Calculated properties

[LDA] Tl4Ga4SeSTe6 [Amm2] (remark: doubtful: it includes the strain energy of another functional's geometry): ΔHf = -0.32 eV per atom
[LDA] trigonal PtSnSSe₃ [P3m1], antimony substitutional on selenium (Sb(Se)) (site 1 of 3), 1 out of 12: near-Fermi-level density of states (DOS, window half-width ≈ 0.4 eV) = 0.289 states/eV per atom
[PBE] Heusler GaMnCo₂, (110)-oriented surface, 4.0 Å thick: computed bandgap = 0.00 eV [measured: bulk GaMnCo2 (Fm-3m): band gap = 0 eV (a metal, no gap)]
[r2SCAN] rutile-type MgH₂, (001)-oriented surface, 9.0 Å thick: computed minimum direct energy gap = 4.726 eV
[HSE06@PBE] monoclinic W₃S₅Se [Cm], nanosheet, layer number N = 1 (remark: doubtful): IP = 5.66 eV
[revTPSS] ferroelectric NaNO₂, (110)-oriented surface, 9.1 Å thick: IP = 5.74 eV
[r2SCAN] NbWMo [P3m1], Ag substituting for Mo, 16.7% Ag: unit-cell edge length a = 4.535 Å, cell parameter along the c axis = 2.781 Å, average of the 8 shortest interatomic distances from the doping site = 2.825 Å, volume change per atom = 0.559 %
[PBE] hexagonal Re₇B₃ [P6₃mc], neutral interstitial rhenium (Reᵢ), 40-site supercell, μ_B at the B-rich limit (remark: doubtful: it includes the strain energy of another functional's geometry): defect formation energy = 8.46 eV
[PBE0+D3(BJ)-ATM] rhombohedral GaS [R3̄m], nanosheet, 2L: IP = 6.84 eV [measured: GaS (P63/mmc): ionisation energy = 6.5 eV (ultraviolet photoemission in ultrahigh vacuum)]
[LDA] Si4Ge3Sn [R3m], Mg substituting for Sn, 1 in 4: energy of substitution = 0.96 eV
[rSCAN] monoclinic Mo₄Ge₅Si₃ [Pm]: near-Fermi-level density of states (DOS, window half-width ≈ 0.4 eV) = 0.107 states/eV per atom
[LDA] Ti2Mo2CN [I-4m2], (100) surface, 8.4 Å film: near-Fermi-level density of states (DOS, window half-width ≈ 0.2 eV) = 0.738 states/eV per atom
[r2SCAN+rVV10] 6H-SiC [P63mc], In substituting for Si (site 3 of 3), 1 in 24 (remark: doubtful: it includes the strain energy of another functional's geometry): energy of substitution = 4.46 eV
[PBEsol] WPtPd [Imm2]: ΔHf = -0.27 eV per atom
[rSCAN] SiS2 [P42/nmc], sheet, 3 layers: CBM effective mass = 0.28 m_e
[PBE+D3(BJ)] t-Te, neutral interstitial tellurium (Teᵢ), simulation box of 27 atoms: maximum change in position of a host atom = 1.736 Å
[HSE06@PBE] cubic Al₃GaN₄ [P4̄3m], neutral gallium-on-aluminum antisite defect (Ga(Al)), simulation box of 32 atoms: computed largest Eg near the Fermi energy = 4.632 eV, computed HOMO-LUMO energy gap ΔEHL = 4.632 eV [measured: Al0.75Ga0.25N (alloy, wurtzite, P63mc): band gap = 5.25 eV (film, 300 K, deep-UV photoluminescence)]
[PBE] Mn2Fe2Ni7Pt5 [I-42m]: average volume per atom = 13.0 Å3/atom
[SevenNet-0 (machine-learned potential)] rhombohedral TiNi₈GeSi₆ [R3]: incompressibility = 172 GPa
[PBE] cubic Rb₂MgCaF₆ [Fm3̄m], neutral interstitial magnesium (Mgᵢ), simulation box of 30 atoms: maximum change in position of a host atom = 1.129 Å
[PBE] rhombohedral ReMo [R3̄m], (101̄0)-oriented surface, 5.6 Å thick: mean nearest-neighbour distance = 2.667 Å, film thickness (nucleus to nucleus) = 4.493 Å, separation of the closest pair of atoms = 2.628 Å
[PBE0@PBE] Ru4GeSi3 [R3], neutral Ge-on-Si antisite, 32-atom cell: computed largest Eg near the Fermi energy = 1.247 eV, computed HOMO-LUMO energy gap ΔEHL = 1.247 eV
[LDA] trigonal GaInAl₂O₆ [P3̄m1], chlorine substitutional on oxygen (Cl(O)) (next to 1 Al and 3 Ga), with 5.56% chlorine: unit-cell edge length a = 3.177 Å, cell parameter along the c axis = 12.13 Å, average of the 4 shortest interatomic distances from the doping site = 2.360 Å, volume change per atom = 5.983 %
[LDA] trigonal Co₃Ti₃Ge₂Si [P3], neutral carbon at an interstitial site (Cᵢ), simulation box of 27 atoms: near-Fermi-level density of states (DOS, window half-width ≈ 0.4 eV) = 0.726 states/eV per atom
[LDA] RuNiSi4 [P4/mmm], Ir substituting for Ru, 1 in 4 (remark: doubtful: it includes the strain energy of another functional's geometry): energy of substitution = -0.62 eV
[PBE] TiO₂-II, (010)-oriented surface, 8.2 Å thick: conduction band minimum below the vacuum level = 4.51 eV [measured: TiO2 (phase not stated): electron affinity = 3.9 eV]
[r2SCAN] cubic HgPt₃ [Pm3̄m], (111)-oriented surface, 11.6 Å thick: mean nearest-neighbour distance = 2.811 Å, film thickness (nucleus to nucleus) = 10.07 Å, separation of the closest pair of atoms = 2.790 Å
[LDA] Mo2S3Se [Pmn21], sheet, 1 layer (remark: doubtful): conduction band minimum below the vacuum level = 4.52 eV
[PBE] PbGe2 [P-6m2]: unit-cell edge length a = 4.362 Å, cell parameter along the c axis = 21.84 Å, ρ_calc = 6.505 g/cm³, mean nearest-neighbour distance = 2.600 Å, Ge–neighbour distance averaged over the 4 closest atoms = 2.653 Å
[WC] ScBiAl2O6 [R3]: average volume per atom = 10.4 Å3/atom
[r2SCAN] A15 Nb3Sn [Pm-3n] (remark: doubtful: the average over energy may be far from the value at the Fermi level itself, and can even change the other way): near-Fermi-level density of states (DOS, window half-width ≈ 0.4 eV) = 1.009 states/eV per atom
[PBEsol] Nb4AsP3 [Pmm2], Zr substituting for Nb (site 3 of 4), under -2% of biaxial strain in the (001) plane ({001} on the underlying tetragonal axes), 6.25% Zr: near-Fermi-level density of states (DOS, window half-width ≈ 0.4 eV) = 0.369 states/eV per atom